With rev-vdW-DF2, we obtain for ZnSnCu2O4 in I4mm a volume per atom of 14.6 Å³ per atom.
Calculations on TiSi2O6 in C222 (+1.5% biaxial strain in the (001) plane) with r2SCAN (remark: doubtful) yield a hole effective mass (harmonic mean over directions) of 2.247 m_0.
With r2SCAN, we obtain for GeS in F-43m (remark: doubtful: it includes the strain energy of another functional's geometry) a relative energy (rocksalt phase = 0) of 300.2 meV atom⁻¹.
With PBE+U, we obtain for BaCaV2O6 in Cmcm a max. atomic spin moment ms of 0.980 μB.
With PBE, we obtain for WSnS4 in Cmmm an average DOS within approximately ±0.2 eV of the Fermi level of 0.447 states/eV per atom.
Calculations on ordered InP0.2Sb0.8 in R3m with PET-OMat-S (machine-learned potential) yield a lowest ω_opt(Γ) (< 0 if imaginary) of 19.13 1/cm.
With PBEsol, we obtain for cesium peroxide in Immm (+2% uniaxial strain along [001]) a lowest ω_opt(Γ) (< 0 if imaginary) of 70.08 1/cm, a mean electronic dielectric constant ε∞ of 3.272 and an orientationally averaged refractive index in the long-wavelength limit of 1.809.
With PBE, we obtain for Cu2Co2N in P4/mmm a total magnetic moment per atom of 0.58 μ_B/atom.
With EAM (force field), we obtain for TiCu in P63/mmc (remark: doubtful: it relaxed to a cell whose proportions differ from the given one's by over 8%) a bulk modulus B of 96 GPa.
Calculations on Ni4AgZn5 in P4/mmm with r2SCAN yield an average DOS within approximately ±0.2 eV of the Fermi level of 0.326 states/eV per atom.
With PBE, we obtain for ordered Hf0.5Zr0.25Ti0.25O2 in Cmm2 (-1% uniaxial strain along [100]) a calculated direct band gap of 2.507 eV.
With PBE, we obtain for SrSnS3 in Pnma (+3% uniaxial strain along [100]) a calculated band-gap energy of 0.90 eV.
Calculations on lanthanum yttrium oxide in P3m1 (+2% uniaxial strain along [11-20]) with PBEsol yield a lowest ω_opt(Γ) (< 0 if imaginary) of 119.5 1/cm, a mean electronic dielectric constant ε∞ of 4.707 and an orientationally averaged refractive index in the long-wavelength limit of 2.170.
In the lab, Sb (Pm-3m) shows a volume of 31.55 Å³/atom (diffraction). Calculations on antimony in Pm-3m with MACE-MPA-0 (machine-learned potential) yield a volume per atom of 30.0 Å³ per atom.
Measurements on unstrained CsCl (CsCl type, Pm-3m) find a band gap of 8.3 eV (mostly low-temperature values). Calculations on β-cesium chloride (+1% biaxial strain in the (001) plane) with HSE06@PBE yield a calculated direct band gap of 6.274 eV.
As measured, Fe3Sn (P63/mmc) has a volume of 13.98 Å³/atom (diffraction). Calculations on Fe3Sn in Fm-3m with PBEsol yield a volume per atom of 13.0 Å³ per atom.
Calculations on La4S5O in Cm with PBE yield a volume per atom of 25.8 Å³ per atom.
Calculations on a sheet of platinum disulfide with PBE yield a mean distance to the closest neighbouring atom of 2.403 Å, a thickness between the outermost atoms of 2.462 Å, a unit-cell parameter a of 3.575 Å and a mean bond length between the S site and its 3 nearest neighbours of 2.403 Å.
With PBEsol, we obtain for vanadium dioxide in I41/amd an average DOS within approximately ±0.2 eV of the Fermi level of 0.627 states/eV per atom, a degree of spin polarisation around EF of 94.83 % and a max. atomic spin moment ms of 1.049 μB.
Calculations on ordered In0.5Ga0.5P0.625As0.375 in Cm (+1.6% uniaxial strain along [010]) with PBE yield an elastic strain energy of 1.740 meV atom⁻¹ and a uniaxial tensile stress (negative in compression) of 1.443 GPa.
When BeTe (F-43m) is measured, the smallest direct gap is 4.1 eV (298 K). With GW (G0W0@PBE), we obtain for wurtzite BeTe in P63mc a calculated direct band gap of 3.815 eV.
Experimentally, unstrained AgBr (Fm-3m) has a highest zone-centre phonon of 85 cm⁻¹ (25 K, far-infrared reflection). Calculations on silver bromide in Fm-3m (on the lattice of AgCl) with GFN1-xTB (tight binding) (remark: without LO-TO splitting) yield a highest-frequency Γ mode without LO–TO splitting of 121 1/cm.
With PBE, we obtain for Sc2InN3 in P-3m1 a static dielectric constant κ of 50.0.
With r2SCAN, we obtain for NbW2 in I4/mmm (-1.6% biaxial strain in the (001) plane) a calculated band-gap energy of 0.00 eV.
With PBE+D3(BJ), we obtain for hafnium tetrachloride in P2/c (+1% uniaxial strain along [001]) a calculated direct band gap of 3.884 eV.
With PBE+D3(BJ), we obtain for ordered ZnSnSe1.5Te1.5 in Cm a calculated band-gap energy of 0.00 eV.
Calculations on Fe2BSb in P21 (+2.25% biaxial strain in the (001) plane, other dimensions held) with PBE yield a total magnetic moment per atom of 0.93 μ_B/atom.
With WC, we obtain for ordered CsCl0.5Br0.5 in R-3m (remark: doubtful) a hole effective mass (harmonic mean over directions) of 1.994 m_0.
Calculations on Hf3Se5Te in P3m1 with LDA (remark: doubtful: it includes the strain energy of another functional's geometry) yield an enthalpy of formation of -1.23 eV per atom.
Calculations on In3As2Sb in P2/m with LDA (VWN) yield an average DOS within approximately ±0.4 eV of the Fermi level of 0.526 states/eV per atom.
With MACE-MPA-0 (machine-learned potential), we obtain for InBAl4N6 in Cm an enthalpy of formation of -0.96 eV per atom.
Calculations on orthorhombic PdSn (-2% biaxial strain in the (100) plane) with PBEsol (remark: doubtful) yield an elastic strain energy of 6.016 meV atom⁻¹.